Calculated properties

beta-Ag3VO4 by GGA-PBE => mean atomic volume 15.8 Å^3/atom [measured: Ag3VO4 (C2/c): volume = 14.58 Å³/atom (100 K, diffraction)]
La2O2Se in P-3m1 by r²SCAN => mean atomic volume 20.7 Å^3/atom [measured: volume = 20.44 Å³/atom (diffraction)]
ZrPt3Si4 in Pm, no. 6, -3% isotropic strain within the (001) plane by SevenNet-l3i5 (machine-learned potential) => ΔE vs. the undeformed cell 13.78 meV per atom, avg. in-plane stress (+ = tension) -4.546 GPa
Mn2GaAlSn2 in P4mm, no spin by LAK => DOS within ~0.4 eV of EF 0.709 states/eV per atom
Pt2Ti2GeSi3 in Pm, no. 6 by optB86b-vdW => DOS within ~0.2 eV of EF 0.619 states/eV per atom
Ta2NbCo9 in P-3m1, no. 164 by PW91 (remark: doubtful: it includes the strain energy of another functional's geometry) => ΔEf -0.19 eV/atom
hexagonal Gd2O3 in P-3m1, no. 164, +2% isotropic strain within the (0001) plane by GGA-PBEsol => strain perpendicular to the (0001) plane -2.361 %
TaCuAl2 in I4/mmm, no. 139 by WC => mean atomic volume 15.2 Å^3/atom
ZrSSe, nanosheet, isotropic in-plane strain of +1.6% by HSE06@PBE (remark: doubtful) => ionization potential (IP) 6.32 eV
SnWSe4 in P2/m, no. 10 by vdW-DF => DOS within ~0.2 eV of EF 0.341 states/eV per atom
SiPBr in Ima2, +2% uniaxial strain along [001] by PET-OMAD-S+D3(BJ) (machine-learned potential) => mean atomic volume 24.2 Å^3/atom
1T'-MoTe2 by HSE06 => calculated band gap Eg 0.00 eV [measured: MoTe2 (P21/m): band gap = 0.01 eV (film, 1 layer, Arrhenius fit of resistance near charge neutrality)]
α-GeTe in R3m, no. 160, P = 4.5 GPa by GGA-PBEsol => mean atomic volume 24.1 Å^3/atom [measured: GeTe (Fm-3m) at ambient pressure: volume = 26.81 Å³/atom (diffraction)]
YSeH in P-6m2, no. 187, under uniaxial strain of +1.2% in the [11-20] direction by r2SCAN+rVV10 => mean atomic volume 16.6 Å^3/atom
LaBiFe2O6 in R3, +2% biaxial strain in the (0001) plane by GGA-PBE => length of lattice vector a 5.730 Å, lattice constant c 13.57 Å, crystallographic density Dx 7.170 g/cm³, ⟨dNN⟩ 2.063 Å, shortest center-to-vertex distance in the Fe coordination polyhedron 1.951 Å, maximum first-shell Fe–neighbour separation r_max 2.181 Å
K4HgAs2 in R-3m, no. 166 by PBE+D3 => mean atomic volume 38.5 Å^3/atom [measured: volume = 37.93 Å³/atom (diffraction)]
stannite-type Cu2ZnGeTe4 by GGA-PBEsol => crystallographic density Dx 6.042 g/cm³, ⟨dNN⟩ 2.558 Å, length of lattice vector a 5.994 Å, lattice constant c 11.86 Å, avg. NN distance at the Te site (4 neighbors) 2.588 Å [measured: density = 6.067 g/cm³ (stannite, 300 K, X-ray), a = 5.999 Å (reported as stannite, Cu/Zn disorder likely, X-ray diffraction)]
TiTaAl6 in Cmmm, no. 65, +3% isotropic strain within the (001) plane by PW91 => DOS within ~0.2 eV of EF 0.298 states/eV per atom
InAlAsSb in Pmm2, no. 25 by GGA-PBE => mean atomic volume 29.7 Å^3/atom
Ta3Nb5N8 in Pm, at 8 GPa by GGA-PBE => DOS within ~0.4 eV of EF 0.192 states/eV per atom
Zr3SiO8 in P2/m, no. 10, in the Sn3SiO8 lattice by GGA-PBEsol => calculated lowest direct band-gap energy E_dir 2.592 eV
CaCo2SnO6 in R32, at 9 GPa by GGA-PBEsol => mean atomic volume 9.4 Å^3/atom
Nb2Se3 in P21/m by PET-MAD-S 1.6 (machine-learned potential) => mean atomic volume 20.9 Å^3/atom [measured: volume = 20.02 Å³/atom (diffraction)]
HfSiO4 in F-43m, no. 216 by GGA-PBE => crystallographic density Dx 3.185 g/cm³, ⟨dNN⟩ 1.685 Å, length of lattice vector a 8.264 Å, avg. NN distance at the Hf site (4 neighbors) 1.945 Å [measured: HfSiO4 (hafnon (zircon type), I41/amd): density = 6.97 g/cm³]
GaAl3B2P6 in Cm, no. 8, -3% isotropic strain within the (100) plane by GGA-PBE => average electron effective mass 0.32 m_e
FeNiSSe in Pmm2, no. 25 by rev-vdW-DF2 => mean atomic volume 17.2 Å^3/atom
NiCuMg in P3m1, no. 156 by GGA-PBEsol => crystallographic density Dx 6.230 g/cm³, ⟨dNN⟩ 2.539 Å, length of lattice vector a 2.706 Å, lattice constant c 12.32 Å, avg. NN distance at the Mg site (12 neighbors) 2.665 Å
HfTaTi2O8 in Cmmm, no. 65 by SevenNet-l3i5 (machine-learned potential) => lowest zone-center optical phonon frequency (negative if imaginary) 67.06 cm-1
In2GaAlAs2P2 in Pmm2, no. 25 by r²SCAN => calculated lowest direct band-gap energy E_dir 1.394 eV
L10 NiFe in P4/mmm by EAM (force field) => mean atomic volume 11.3 Å^3/atom [measured: volume = 11.49 Å³/atom (diffraction)]
ordered RuGe0.25Si0.75 in R3, no. 146, under uniaxial strain of -1.2% in the [0001] direction by LDA => calculated lowest direct band-gap energy E_dir 0.277 eV
CaMg2Bi2 in P-3m1, no. 164, under uniaxial strain of -1.5% in the [0001] direction by HSE06@PBE => calculated band gap Eg 1.08 eV